Compound & Space group & Case & Theory & Result & experiment \\
\hline
K3 Mg1 P1 & #129 & - & r2SCAN & density 1.33 g/cm³; energy above competing phases 46 meV/atom; cohesive energy 1.97 eV/atom; states at Fermi level 0.26 per eV per atom & - \\
Lu1 Sb1 Se7 Y6 & #216 & - & r2SCAN & formation energy -2.00 eV per atom & - \\
Au4 Cs1 Ga4 & #87 & (100) facet & r2SCAN & surface energy 0.58 J/m² & - \\
Ba1 O8 Ta3 & #65 & - & r²SCAN, from the optical spectrum & plasma energy of the free electrons 2.39 eV & - \\
baddeleyite TiO2 & - & - & r²SCANh & formation energy -3.32 eV per atom & TiO2 (rutile, P42/mnm): formation enthalpy -912 kJ/mol (298 K) \\
N1 O1 Ta1 & #29 & - & HSE06 & computed least direct gap 2.92 eV & N1 O1 Ta1 (C2/m): smallest direct gap 2.59 eV (powder, optical) \\
NiAs-type MnBi & - & - & r2SCAN & largest atomic moment 4.13 μB; magnetisation 0.95 T; size of the spin polarisation at Fermi level 24 %; lead of parallel spins over the best other order 98 meV per magnetic atom & ordered moment 3.5 μB (single crystal, for Mn, 300 K, single-crystal neutron diffraction), saturation magnetisation 0.779 T (298 K) \\
LiBaIrF6 & P-31c & - & HSE06 & computed least direct gap 4.72 eV & - \\
Al3 Cu12 Mg1 S16 & #217 & - & r2SCAN & volume 18.1 Å³ per atom & - \\
Al3 Ge5 Mo4 & #1 & - & Meep, on r²SCAN & wire-grid extinction ratio at 365 nm 58.6 dB; wire-grid transmittance at 365 nm 58 % & - \\
Ag1 Ca1 O8 Re1 W1 & #13 & - & r2SCAN & volume 13.4 Å³ per atom & - \\
ScHfAu2 & Fm-3m & (211) surface & r2SCAN & work function 3.71 eV & - \\